Within DFT (PBEsol), LaC₆ (No. 194) (on the lattice of YbC6) is found to have a mean distance to the nearest neighbour of 1.609 Å and a mean distance from the La site to its 12 nearest neighbours of 2.614 Å. Pb2SnHfO6 (R3m) (-4.5% uniaxial strain along [11-20], other dimensions held) was studied in HSE06@PBE, where its theoretical smallest direct gap equals 3.966 eV. MgHg3Te4 (Cm) was studied in r2SCAN meta-GGA (remark: doubtful: it includes the strain energy of another functional's geometry), where its formation energy equals -0.39 eV/atom. Within DFT (PBEsol), PbHg₂ZnTe₄ (No. 1) is found to have a volume of 32.1 Å³/atom. Within GFN1-xTB (tight binding), Co₃NiSi₄ (No. 4) (+1.5% biaxial strain in the (100) plane) is found to have a volume of 12.0 Å³/atom. Within DFT (PBE), wurtzite ZnSe (P63mc) (+1% biaxial strain in the (0001) plane) is found to have a lowest optical phonon at the zone centre (negative if imaginary) of 52.84 cm⁻¹. Within PET-MAD-S 1.6+D3(BJ) (machine-learned potential), a nanosheet of MoWS₄ (+6% biaxial strain in its plane) (remark: without LO-TO splitting) is found to have a highest zone-center phonon of 405 cm-1. Mg3ZnO4 (P4/mmm) was studied in r2SCAN meta-GGA, where its theoretical band gap equals 3.36 eV. Ni₃Ag₃Sn₂ (No. 99) (at 10 GPa) was studied in DFT (PBE), where its lattice constant a equals 3.139 Å, its lattice constant c equals 12.22 Å, its density equals 10.17 g/cm³, its mean distance to the nearest neighbour equals 2.649 Å and its mean distance from the Ni site to its first shell of neighbours equals 2.788 Å. anatase TiO₂ was studied in r2SCAN meta-GGA (remark: doubtful: it includes the strain energy of another functional's geometry), where its energy relative to the P3121 structure equals -152.7 meV/atom. Sc₃In₂N₅ (No. 139) (-0.75% biaxial strain in the (110) plane) was studied in DFT (PBEsol), where its theoretical smallest direct gap equals 0.245 eV. BaLu₂MnF₁₀ (No. 139) was studied in PBE+U, where its formation energy equals -4.12 eV/atom. In3GaP4 (Cm) (+1% biaxial strain in the (100) plane, other dimensions held) was studied in DFT (PBE), where its mean distance to the nearest neighbour equals 2.501 Å, its shortest distance from In to its first shell of neighbours equals 2.550 Å and its longest distance from In to its first shell of neighbours equals 2.622 Å. A nanosheet of SnO was studied in DFT (PBEsol), where its electron affinity equals 2.52 eV. Ba₂SrTi₃O₉ (No. 65) (-3.6% uniaxial strain along [010]) was studied in rigid-ion Morse (force field), where its energy relative to the unstrained cell equals 13.20 meV/atom and its uniaxial stress, positive in tension equals -9.574 GPa. Within PET-OMat-S (machine-learned potential), K6PAs (P-6m2) is found to have an elastic constant C44 of 4.98 GPa. Within DFT (PBEsol), Pt₂IrNiSi₄ (No. 6) (remark: doubtful: it includes the strain energy of another functional's geometry) is found to have a formation energy of -0.69 eV/atom. ZrMoS4 (P-6m2) was studied in rVV10, where its volume equals 20.6 Å³/atom. La3AgGeS7 (P63) was studied in SevenNet-0+D3(BJ) (machine-learned potential), where its volume equals 22.5 Å³/atom. Ge₃Si₇ (No. 8) was studied in SevenNet-0 (machine-learned potential), where its elastic Debye temperature equals 409.1 K. Cd₂SeTe (No. 216) was studied in WC (remark: doubtful: it includes the strain energy of another functional's geometry), where its energy relative to the R3m order equals 1.470 meV/atom. Ga₃P₂As (No. 156) (+1.6% biaxial strain in the (0001) plane) was studied in GW (G0W0 from PBE), where its theoretical band gap equals 1.52 eV. Within DFT (PBE), Sr2Ti2Ir4Ga (C2/m) is found to have a volume of 21.6 Å³/atom. Within HSE06@PBE, YLuSe₂F₂ (No. 166) (+1.6% biaxial strain in the (0001) plane, other dimensions held) is found to have a theoretical smallest direct gap of 3.958 eV. AlSb (No. 216) was studied in r2SCAN meta-GGA, where its lattice constant a equals 6.177 Å, its density equals 4.191 g/cm³ and its mean distance to the nearest neighbour equals 2.675 Å. As measured, it has a = 6.136 Å (sphalerite, 298 K) and a density of 4.28 g/cm³. Within DFT (PBE), LaBiAl₂O₆ (No. 125) is found to have an electron effective mass of 0.61 m_e. Within r2SCAN meta-GGA, TiMnGa₂ (No. 65) is found to have a theoretical band gap of 0.00 eV. Pt2CuAl (P4/mmm) was studied in DFT-LDA, where its volume equals 13.3 Å³/atom. HfZr₂TiO₈ (No. 121) (+3% uniaxial strain along [100], other dimensions held) was studied in DFT (PBEsol), where its hole mass (harmonic mean over directions) equals 1.656 m_e, its energy relative to the unstrained cell equals 11.42 meV/atom and its uniaxial stress, positive in tension equals 11.45 GPa. Within DFT (PBEsol), α-AlF3 (R-3c) is found to have a volume of 11.2 Å³/atom. Measurements on it find a volume of 10.92 Å³/atom (diffraction). Within PET-OMAD-S+D3(BJ) (machine-learned potential), Ga5ScN6 (P3m1) is found to have an elastic constant C44 of 54.74 GPa, a Poisson's ratio (Hill average) of 0.312, a longitudinal speed of sound in a polycrystal of 7.027 km/s, a transverse speed of sound in a polycrystal of 3.676 km/s and an elastic Debye temperature of 540.5 K. Within DFT (PBE), Au₄SnSb (No. 146) (at 4 GPa) is found to have a volume of 20.4 Å³/atom.